DFT results

Q: What does r2SCAN meta-GGA give for LiReF$_6$ in R$\bar{3}$?
A: The ΔE$_f$ is -2.60 eV/atom.

Q: What does r²SCAN+rVV10 give for GaSn$_4$Sb$_5$ in R3m?
A: The ΔE$_f$ is 0.07 eV/atom.

Task: estimate the r2SCAN meta-GGA result for Ti$_3$V$_2$N$_4$ in C2/m.
Answer: ΔE$_f$ -1.62 eV/atom

Task: estimate the r2SCAN meta-GGA result for ScRhGa2 in Cmcm.
Answer: ΔE$_f$ -0.81 eV/atom

Task: estimate the r²SCAN+U+rVV10 result for MnMo$_2$O$_8$ in P$\bar{1}$.
Answer: ΔE$_f$ -1.81 eV/atom

Task: estimate the r²SCAN+U result for BiCoPaO$_5$ in C2/c.
Answer: ΔE$_f$ -2.35 eV/atom

Q: What does r2SCAN meta-GGA give for KBiGeO4 in P21/m?
A: The ΔE$_f$ is -1.67 eV/atom.

Task: estimate the r²SCAN+rVV10 result for HgNp$_2$Cl$_6$ in C2/m.
Answer: ΔE$_f$ -2.04 eV/atom

Task: estimate the r²SCAN+rVV10 result for As$_2$O$_3$ in P2$_1$.
Answer: ΔE$_f$ -1.29 eV/atom
In the lab, As2O3 (phase not stated) shows a formation enthalpy of -154.1 kcal/mol (298 K).

Q: What does r2SCAN meta-GGA give for Rh$_2$SbTe$_3$ in Pm?
A: The ΔE$_f$ is -0.49 eV/atom.

Task: estimate the r²SCAN+U result for KFeTi$_2$O$_6$ in C2/c.
Answer: ΔE$_f$ -2.67 eV/atom

Task: estimate the r2SCAN meta-GGA result for NaTlOsF$_6$ in P312.
Answer: ΔE$_f$ -2.19 eV/atom

Q: What does r²SCAN+rVV10 give for Na3TaSe3S in R3m?
A: The ΔE$_f$ is -1.10 eV/atom.

Task: estimate the r²SCAN+U result for NaFeO2 in Pna21.
Answer: ΔE$_f$ -1.80 eV/atom
When it is measured, the formation enthalpy is -1.809 eV/atom (orthorhombic, 298 K).

Q: What does r²SCAN+rVV10 give for C$_2$H$_2$O$_4$ in Pbca?
A: The ΔE$_f$ is -1.08 eV/atom.
In experiments on C2H2O4 (Pbca), the formation enthalpy is -829 kJ/mol (powder, 298.15 K, solution calorimetry).

Q: What does r²SCAN+rVV10 give for (H$_3$S)(BF$_4$) in P$\bar{1}$?
A: The ΔE$_f$ is -1.82 eV/atom.